First-principles data

According to LDA, Ba2SrCa (Pmmm) has a volume of 47.5 Å³/atom. According to r2SCAN+D3(BJ)-ATM, CsSbCl6 (R-3) has a volume of 29.6 Å³/atom. According to LDA, NiSc₂Mg (P4/mmm) has a volume of 18.3 Å³/atom. According to WC, ZnAg₂Au (I-4m2) has a volume of 16.0 Å³/atom. According to OFR2, InBPSb (P2₁/m) has a volume of 21.0 Å³/atom. According to HISS, Al₂Ga₃N₄P (Cm) (+1% biaxial strain in the (010) plane) has a volume of 12.4 Å³/atom. At the PET-OMat-S (machine-learned potential) level, ZrNiO₃ (R-3) shows a volume of 11.7 Å³/atom. According to WC, GeSi2 (P-3m1) (+1% biaxial strain in the (0001) plane) has a volume of 21.3 Å³/atom. At the vdW-DF3-opt1 level, hcp Pd shows a volume of 14.9 Å³/atom. When Pd (Fm-3m) is measured, the volume is 14.75 Å³/atom (diffraction). At the MACE-MPA-0+D3(BJ) (machine-learned potential) level, NbBiBa₂O₆ (C2/m) shows a volume of 16.1 Å³/atom. At the TPSS level, Si₃As₄ (P-43m) shows a volume of 21.7 Å³/atom. At the r2SCAN level, SnCaSr₂Te₃Se (Pm) shows a volume of 33.8 Å³/atom. At the PBEsol level, ZnS (P3m1) shows a volume of 19.2 Å³/atom. As measured, ZnS (16-layer polytype, P63mc) has a volume of 19.78 Å³/atom (diffraction). According to MACE-MPA-0 (machine-learned potential), La₂ZnSiO₆ (R-3) has a volume of 11.6 Å³/atom. According to HSE12, MgHfZn2 (Fm-3m) has a volume of 17.5 Å³/atom. At the revM06 level, RhNaTe₂ (P-3m1) shows a volume of 25.0 Å³/atom.